{"formula": "C20H14N2O8", "sg": "P-1", "case": "at 4 GPa", "xc": "PBEsol+D3(BJ)", "computed electronic band gap [eV]": 1.20}
{"formula": "PbAgLa2", "sg": "Fm-3m", "xc": "HSE06", "computed electronic band gap [eV]": 0.00}
{"formula": "Zn4BeMgS6", "sg": "Cm", "xc": "HSE06", "computed electronic band gap [eV]": 3.86}
{"formula": "CdB2O4", "sg": "I4/m", "case": "on the lattice of MgB2O4", "xc": "r²SCAN0", "computed electronic band gap [eV]": 5.65}
{"formula": "ordered W0.75Mo0.25O3", "sg": "I4mm", "case": "uniaxial ε_[100] = +2.4%, ε_⊥ = 0", "xc": "evGW0@r²SCAN", "computed electronic band gap [eV]": 1.13}
{"formula": "Ga5P2AsSb2", "sg": "I-4m2", "case": "-1% biaxial strain in the (001) plane", "xc": "HSE06", "computed electronic band gap [eV]": 1.07}
{"formula": "C4H8N3O4As", "sg": "P1", "case": "constrained to the C4H8N3O4P lattice", "xc": "r2SCAN", "computed electronic band gap [eV]": 3.76}
{"formula": "wurtzite MgS", "sg": "P63mc", "case": "started as wurtzite", "xc": "HSE06", "computed electronic band gap [eV]": 4.54}
{"formula": "AuCaAs", "sg": "P-6m2", "case": "uniaxial [1-100] strain of -2.4%", "xc": "MS-PBEl", "computed electronic band gap [eV]": 0.00}
{"formula": "MgCdHg2Se4", "sg": "I-42m", "case": "+3% biaxial strain in the (110) plane", "xc": "HSE06", "computed electronic band gap [eV]": 0.85}
{"formula": "Bi3CuAuCo", "sg": "P-3m1", "case": "-1.6% biaxial strain parallel to (11-20)", "xc": "BLYP", "computed electronic band gap [eV]": 0.00}
{"formula": "Hf2CaBaO6", "sg": "Fm-3m", "case": "constrained to the BaSrHf2O6 lattice", "xc": "PBEsol", "computed electronic band gap [eV]": 3.65}
{"formula": "Al5In2As6Sb", "sg": "R3m", "case": "uniaxial [1-100] strain of +1.5%", "xc": "PBEsol", "computed electronic band gap [eV]": 0.00}
{"formula": "Mo2NbS3Se3", "sg": "Cm", "xc": "HSE06+D3(BJ)", "computed electronic band gap [eV]": 0.00}
{"formula": "Na2Cs3Cl3IBr", "sg": "I-4m2", "xc": "r2SCAN", "computed electronic band gap [eV]": 4.00}
{"formula": "V2MgS4", "sg": "Fd-3m", "case": "two-up, two-down spin sequence", "xc": "PBEsol", "computed electronic band gap [eV]": 0.00}
{"formula": "Au3La3AsP2H3", "sg": "R3", "xc": "HSEsol", "computed electronic band gap [eV]": 0.60}
{"formula": "Al2Cu4Ni", "sg": "R-3m", "case": "uniaxial [11-20] strain of +2.4%", "xc": "r²SCAN+rVV10", "computed electronic band gap [eV]": 0.00}
{"formula": "AgF2H", "sg": "R-3m", "case": "at a pressure of 8 GPa", "xc": "GW (G₀W₀@PBE)", "computed electronic band gap [eV]": 3.43}
{"formula": "Hf2Ge", "sg": "I4/mcm", "xc": "HSE06", "computed electronic band gap [eV]": 0.00, "observed": "band gap 0 eV (metallic, no gap)"}
{"formula": "CuPt4Ba2Ge3", "sg": "P-4m2", "xc": "rMGGAC", "computed electronic band gap [eV]": 0.00}
{"formula": "In6PBi2Sb3", "sg": "Cm", "case": "uniaxial [001] strain of +3%", "xc": "r2SCAN", "computed electronic band gap [eV]": 0.00}
{"formula": "C6H8N10O10", "sg": "P-1", "xc": "HISS", "computed electronic band gap [eV]": 3.93}
{"formula": "PdHf2P", "sg": "Cmcm", "xc": "r2SCAN", "computed electronic band gap [eV]": 0.00}
{"formula": "Sn2Hf3S3Se7", "sg": "P3m1", "xc": "MS0", "computed electronic band gap [eV]": 0.87}
{"formula": "AlIr6Zn5", "sg": "Immm", "xc": "r²SCAN+SOC", "computed electronic band gap [eV]": 0.00}
{"formula": "Eu2Cs2PAs", "sg": "P4mm", "case": "constrained to the Cs2Ca2PAs lattice", "xc": "PBEsol", "computed electronic band gap [eV]": 0.00}
{"formula": "MoTiNb2", "sg": "P4/mmm", "case": "uniaxial ε_[001] = +1%, ε_⊥ = 0", "xc": "PBEsol", "computed electronic band gap [eV]": 0.00}
{"formula": "BaZnGeS4", "sg": "P21/m", "xc": "PBEsol", "computed electronic band gap [eV]": 1.66}
{"formula": "MgIn2Se2Te2", "sg": "C2", "case": "-1.2% biaxial strain in the (001) plane", "xc": "rSCAN", "computed electronic band gap [eV]": 1.47}
{"formula": "GaAlAg2S4", "sg": "I-42m", "xc": "HSE06", "computed electronic band gap [eV]": 2.24}
{"formula": "Ag15Pt", "sg": "P-6m2", "xc": "optB88-vdW", "computed electronic band gap [eV]": 0.00}